| formula | symmetry | case | experiment | theory | remark | calculated band gap [eV] |
|---|---|---|---|---|---|---|
| Sr<sub>3</sub>W<sub>2</sub>O<sub>9</sub> | #166 | - | - | HSE06 | - | 3.98 |
| TiRh<sub>7</sub> | #225 | (001) plane strained biaxially by +2% | - | HSEsol | - | 0.00 |
| K<sub>2</sub>RbScI<sub>6</sub> | #146 | - | - | r²SCAN0 | - | 4.83 |
| Sb<sub>4</sub>Se<sub>3</sub> | #62 | under 1.5 GPa pressure | - | HSE06+D3(BJ) | - | 1.40 |
| ScInAl2N4 | Cm | - | - | HSE06 | - | 3.46 |
| ScZn2Si | P4/mmm | - | - | PBEsol | - | 0.00 |
| TiHfTaGe<sub>6</sub> | #3 | - | - | PBEsol+DMFT | - | 0.00 |
| ordered In<sub>0.8</sub>Al<sub>0.2</sub>Sb | #119 | - | - | HSE06 | - | 0.61 |
| HfNiSi2 | Pmn21 | - | - | HSE12s | - | 0.00 |
| orthorhombic copper germanate | #51 | (001) plane strained biaxially by +1% | unstrained CuGeO3 (Pmma): optical gap 3.5 eV (roughly, at an unstated temperature, from the absorption edge) | HSE06+D3(BJ) | not the ground state | 3.38 |
| ordered Si<sub>0.5</sub>Sn<sub>0.5</sub> | #25 | - | - | GW (G0W0@r²SCAN) | - | 0.87 |
| CuC<sub>2</sub>N<sub>2</sub>S<sub>2</sub> | #2 | - | band gap 1.3 eV (triclinic chain structure, powder, diffuse reflectance) | HISS | not the ground state | 2.37 |
| VFeSb | #194 | under uniaxial strain of +1.5% in the [1-100] direction | - | HISS | - | 0.00 |
| TiW2CN2 | Amm2 | - | - | PBEsol+DMFT | - | 0.00 |
| Ca2N2F | C2/c | +2% biaxial strain in the (001) plane, other dimensions held | - | HSE06 | - | 0.00 |
| CdCuSb<sub>2</sub> | #38 | - | - | MS-PBEl | - | 0.00 |
| zinc blende mercury sulfide | - | +2.4% shear, axes [110] and [001] | HgS (F-43m): optical gap 0.54 eV (film, absorption edge from transmission and reflection) | LDA | - | 0.00 |
| InAl<sub>4</sub>N<sub>2</sub>P<sub>3</sub> | #160 | (10-10) plane strained biaxially by +2% | - | r²SCAN | - | 0.00 |
| ordered Hf<sub>0.5</sub>Zr<sub>0.5</sub>V<sub>5</sub> | #12 | +1.6% (001) biaxial strain, out-of-plane dimension fixed | - | r²SCAN | - | 0.00 |
| Mg2Cd2STe3 | Cm | at 1 GPa | - | TM | - | 1.51 |
| In<sub>3</sub>O<sub>4</sub>I | #123 | fixed Bi<sub>3</sub>O<sub>4</sub>I cell | - | PBEsol | - | 0.00 |
| Co<sub>2</sub>Pt<sub>2</sub>NiAl | #99 | - | - | HSE06 | - | 0.00 |
| Ba<sub>2</sub>AlNbO<sub>6</sub> (barium aluminum niobate) | #225 | - | - | rSCAN | - | 3.27 |
| LaInSe<sub>3</sub> | #11 | - | - | rev-vdW-DF2 | - | 0.66 |
| Zn<sub>4</sub>As<sub>2</sub>IBr | #82 | +1.6% (100) biaxial strain, out-of-plane dimension fixed | - | DD-r²SCANH | - | 2.47 |
| GaAl<sub>2</sub>As<sub>2</sub>Sb | #119 | - | - | RS-DDH | - | 1.48 |
| Cs<sub>2</sub>PbBr<sub>4</sub> | #12 | (010) plane strained biaxially by -2% | - | DD-RSH-CAM | - | 4.77 |
| LaYHgZn | #216 | - | - | PBEsol+SOC | - | 0.00 |
| Cd<sub>5</sub>SnS<sub>4</sub>Te<sub>2</sub> | #156 | fixed Cd<sub>5</sub>ZnS<sub>4</sub>Te<sub>2</sub> cell | - | HISS | - | 1.28 |
| Cd<sub>5</sub>MgS<sub>4</sub>TeSe | #6 | - | - | r²SCAN | - | 1.03 |
| Ag6In | C2/m | on the lattice of Ag6Al | - | LDA | - | 0.00 |
| In<sub>2</sub>Al<sub>2</sub>PAs<sub>3</sub> | #115 | - | - | HSE06 | - | 1.73 |